DFT results

We ran PBE on B_i[0] in awaruite (FeNi3) (32-atom cell) and found that its density of states N(E) averaged over approximately E_F ± 0.4 eV is 0.881 states/eV per atom, its spin polarisation of the electronic states near the Fermi level is -58.84 % and its largest atomic spin magnetic moment is 2.943 μ_B.
We ran PBEsol on Pd_Cu in copper gallium telluride (space group R3m, No. 160) (1 in 7) and found that its substitution energy is -0.05 eV.
When Sn5Si4Ge (space group R3m, No. 160) is calculated with PBEsol, the ρ is 4.762 g/cc, the ⟨d_NN⟩ is 2.545 angstrom, the unit-cell edge length a is 4.216 angstrom, the c lattice constant is 52.91 angstrom, the mean Ge–neighbor distance (4 nearest neighbors) is 2.499 angstrom and the mean Si–neighbor distance (4 nearest neighbors) is 2.535 angstrom.
When the (0 0 1) surface of Zintl phase sodium thallide (17.3 Å film) is calculated with PBEsol (remark: doubtful: it includes the strain energy of another functional's geometry), the specific surface energy is 0.44 J m⁻².
When MgCd2ZnTe4 (space group I-4) is calculated with rSCAN, the calculated band gap E_g is 1.89 eV.
When the (11-20) surface of HfIn2MgO6 (space group P-3m1, No. 164) (5.2 Å film) is calculated with PBEsol, the specific surface energy is 1.03 J m⁻².
We ran PBEsol on Sc4CdPb (space group P-6m2) and found that its density of states N(E) averaged over approximately E_F ± 0.2 eV is 1.397 states/eV per atom.
We ran RPBE on the (1 1 0) surface of TiZrSi4 (space group F222, No. 22) (4.3 Å film) and found that its electron work function is 3.45 eV.
When the (0 0 1) surface of diamond cubic silicon (8.2 Å film, hydrogen-capped) is calculated with HSE06, the valence band maximum below the vacuum level is 5.59 eV.
We ran r²SCAN on Cd2AsCl (space group P3m1) and found that its calculated band gap E_g is 0.00 eV.
We ran HSE06@PBE on the (100) surface of HfO2 (space group P42/nmc) (7.1 Å film) and found that its valence band maximum below the vacuum level is 6.98 eV.
When a neutral P interstitial in Al3InPAs3 (space group Pm) (32-atom cell) is calculated with r²SCAN, the largest atomic spin magnetic moment is 0.141 μ_B.
We ran LDA on the (1 0 0) surface of Mo3Nb2 (space group C2/m, No. 12) (6.5 Å film) and found that its electron work function is 4.33 eV.
We ran r2SCAN+D3(BJ)-ATM on Ga_Ti in TiSi2O6 (space group C2, No. 5) (1 in 4) (remark: doubtful: it includes the strain energy of another functional's geometry) and found that its substitution energy is 6.47 eV.
We ran r2SCAN+D3(BJ) on face-centered cubic platinum and found that its average volume per atom is 15.1 Å^3/atom. Experiment gives it a volume of 15.09 Å³/atom (diffraction).
When Zn substituting for Al (next to 8 Al, 1 Nb and 3 Ta) in TaNbAl6 (space group C2/m) (1 in 18) is calculated with revPBE, the density of states N(E) averaged over approximately E_F ± 0.4 eV is 0.209 states/eV per atom.
When Sc4InYN6 (space group Cmmm, No. 65) is calculated with PET-MAD-S 1.6 (machine-learned potential), the Hill shear modulus is 136.5 GPa, the aggregate Young's modulus Y (VRH) is 327.3 GPa, the max. Γ phonon freq. (computed cell) is 587.3 1/cm, the ΔE_mix vs. I4/mmm YSc2N3 and I4/mmm InSc2N3 is -0.746 meV per atom, the ν_VRH is 0.199 and the longitudinal sound velocity v_l (polycrystalline) is 8.260 km s⁻¹.
We ran PBEsol on Vac_O[0] (next to 6 Ce) in LaCe2O3 (space group P-3m1, No. 164) (24-atom cell) (remark: doubtful) and found that its density of states N(E) averaged over approximately E_F ± 0.4 eV is 1.460 states/eV per atom.
We ran MACE-MPA-0 (machine-learned potential) on ScGaAl2O6 (space group Cm) and found that its average volume per atom is 11.0 Å^3/atom.
When the (10-10) surface of CsMgCl3 (space group P63/mmc) (18.7 Å film) is calculated with LDA, the valence band maximum below the vacuum level is 6.28 eV.
We ran PBEsol+D3 on the (11-20) surface of GaBiO3 (space group R3c, No. 161) (5.5 Å film) and found that its valence band maximum below the vacuum level is 5.06 eV.
When P_Se (site 2 of 3) in ZrHf2Se6 (space group P-3m1, No. 164) (16.7% P) is calculated with PBE (remark: doubtful), the total magnetization of the cell is 0.000 μ_B and the largest atomic spin magnetic moment is 0.000 μ_B.
We ran vdW-DF-C09 on the (100) surface of ZrTi5N6 (space group C2/m) (12.8 Å film) and found that its density of states N(E) averaged over approximately E_F ± 0.2 eV is 0.411 states/eV per atom.
We ran LDA on C_N (site 4 of 4) in InB5N6 (space group Cm, No. 8) (5.56% C) and found that its total magnetization of the cell is 1 μ_B and its largest atomic spin magnetic moment is 0.503 μ_B.
We ran B3LYP on Br_I in lithium iodide (space group P6_3mc, No. 186) (1 in 18) and found that its calculated maximum gap around the Fermi energy is 5.824 eV and its calculated HOMO-LUMO energy gap ΔE_HL is 5.824 eV. In the lab, LiI (P63mc) shows an optical gap of 6.12 eV (film, exciton spectrum).
When CV2 (space group Pbcn, No. 60) is calculated with PBE, the density of states N(E) averaged over approximately E_F ± 0.4 eV is 0.629 states/eV per atom.
When AgNi (space group P-6m2, No. 187) is calculated with PBE, the unit-cell edge length a is 2.733 angstrom, the c lattice constant is 4.450 angstrom, the ρ is 9.611 g/cc, the ⟨d_NN⟩ is 2.728 angstrom and the shortest interatomic contact is 2.728 angstrom.
When NiCoFe (space group P2/m, No. 10) is calculated with vdW-DF, the total magnetic moment per atom is 1.66 μB/atom. In experiments on Fe0.333Co0.333Ni0.333 (alloy, Fm-3m), the saturation moment per atom is 1.702 μB (5 K, SQUID magnetometry).
We ran PBE on the (11-20) surface of PtPdTe2 (space group R3m, No. 160) (6.0 Å film) and found that its ⟨d_NN⟩ is 2.617 angstrom, its film thickness (nucleus to nucleus) is 4.295 angstrom and its shortest interatomic contact is 2.608 angstrom.
When the (1 0 0) surface of ZnCd2S2Se (space group Imm2, No. 44) (6.1 Å film) is calculated with HSE06@PBE, the calculated direct band gap is 2.792 eV.
We ran MACE-MPA-0 (machine-learned potential) on the (0 0 1) surface of θ-aluminium oxide (space group C2/m, No. 12) (22.0 Å film) and found that its specific surface energy is 1.35 J m⁻². When Al2O3 (phase not stated) is measured, the mean surface energy is 0.905 J/m² (face).
We ran PET-OMat-S (machine-learned potential) on C15 Zn2Zr and found that its heat of formation is -0.30 eV per atom. Measurements on Zn2Zr (Fd-3m) find a formation enthalpy of -148 kJ/mol (298 K).